1. Zr5HfN6 in Pmmm: PET-OMat-S (machine-learned potential) (remark: without LO-TO splitting) highest zone-center phonon 498 cm-1
2. AuCl3CsCu in Ama2, No. 40: r2SCAN meta-GGA volume 29 Å³/atom
3. Bi6TeSe5 in P3m1: PBE+D3(BJ) formation energy -0.3 eV/atom
4. TeZn, -1% biaxial strain in the (110) plane: bond-order (force field) volume 27 Å³/atom [expt.: unstrained TeZn (F-43m): volume 28.22 Å³/atom (diffraction)]
5. Hf2Se6Zr in P-31m, No. 162, at 3 GPa: r2SCAN+rVV10 (remark: without LO-TO splitting) highest zone-center phonon 242 cm-1
6. PtS4Ti in P2/m, No. 10: PBE+D3(BJ) formation energy -0.8 eV/atom
7. TaC in F-43m: DFT (PBEsol) density of states within about 0.2 eV of the Fermi level 0.360 states/eV per atom, mean Fermi velocity 6.948 10⁵ m/s, shear modulus (Hill average) 83.21 GPa, Young's modulus (Hill average) 223.6 GPa, elastic constant C11 340.1 GPa, elastic constant C12 187.4 GPa [expt.: TaC (Fm-3m): shear modulus 221 GPa; TaC (face-centered cubic, Fm-3m): Young's modulus 537 GPa]
8. MgHgZnO3 in P3m1: DFT (PBEsol) shear modulus (Hill average) 26.04 GPa, Young's modulus (Hill average) 72.58 GPa, elastic constant C11 146.4 GPa, elastic constant C12 91.39 GPa, elastic constant C13 84.18 GPa, elastic constant C33 225.2 GPa
9. Al2NiRu in P4/mmm, No. 123: DFT (PBEsol) resistivity times mean free path, ρλ (in the basal plane) 10.45 10⁻¹⁶ Ω m², resistivity times mean free path, ρλ (along c) 17.48 10⁻¹⁶ Ω m²
10. KCu3O2 in R-3m: DFT (PBEsol) formation energy -0.6 eV/atom
11. AsO6Sr2V in P4/mmm, No. 123: MACE-MPA-0 (machine-learned potential) bulk modulus 142 GPa
12. GeIrMoSi in Pmm2, No. 25: PET-OMat-S (machine-learned potential) volume 14 Å³/atom